formula  symmetry  case  theory  remark  result  measured
hexagonal TiV₄C₃  #194  at 5 GPa  DFT-r2SCAN  -  electronic density of states near the Fermi level (within about 0.4 eV) 0.681 states/eV per atom  -
monoclinic GaAlN₂O₈  #5  +1.6% biaxial strain in the (001) plane  DFT-PBE  -  maximum first-shell Ga–neighbour separation r_max 1.929 Å; relative change in the (001) interplanar spacing -1.169 %  -
rhombohedral YAlB₂N₄  #160  -  PET-OMAD-S (machine-learned potential)  -  V/N 9.5 Å3/atom  -
W3MoSe5Te3  Pm  +5.4% shear strain between [010] and [001]  PBE+D3(BJ)  doubtful  directionally averaged hole effective mass (harmonic mean) 1.185 m0  -
tetragonal Hg₂STe  #115  +1.5% uniaxial strain along [001], other dimensions held  DFT (LDA)  -  elastic strain energy 1.533 meV atom⁻¹; tension-positive uniaxial stress 1.089 GPa  -
orthorhombic Bi₂O₃  #43  -  DFT-PBEsol  -  calculated bandgap 1.58 eV  Bi2O3 (P21/c): band gap = 2.9 eV
tetragonal TaMoC₂  #123  -  PET-OMat-S (machine-learned potential)  -  formation energy -0.25 eV/atom  -
tetragonal Al₄AsSb₃  #121  -2.4% biaxial strain in the (001) plane  SCAN  -  directionally averaged hole effective mass (harmonic mean) 0.207 m0; elastic strain energy 9.932 meV atom⁻¹; avg. in-plane stress (+ = tension) -2.447 GPa  -
rhombohedral Sc₂LuAlO₆  #146  -  DFT-r2SCAN  -  modulus of rigidity (Hill average) 90.03 GPa; Young's modulus (Voigt–Reuss–Hill average) 234.1 GPa; C11 343.2 GPa; C12 161.9 GPa; C13 121.1 GPa  -
hexagonal BaZrS₃  #194  -  HSEsol  -  calculated lowest direct band-gap energy E_dir 0.634 eV  BaZrS3 (distorted perovskite, Pnma): band gap = 1.83 eV (powder, diffuse reflectance and transmittance)
HfN  F-43m  -  DFT (LDA)  doubtful: it includes the strain energy of another functional's geometry  energy relative to the P63/mmc phase 350.4 meV atom⁻¹  -
monoclinic Sc₅Al₃N₈  #12  -  HSEsol  -  calculated bandgap 1.51 eV  -